First-principles data

[PBEsol] BaZnO2 [Cmcm], +3% biaxial strain in the (010) plane: average volume per atom = 15.8 Å³/atom; vs lab value: unstrained BaZnO2 (P3121): volume = 17.00 Å³/atom (diffraction)
[r2SCAN] SrOs2O6 [#162], (0001) plane strained biaxially by +1.5%: average volume per atom = 14.0 Å³/atom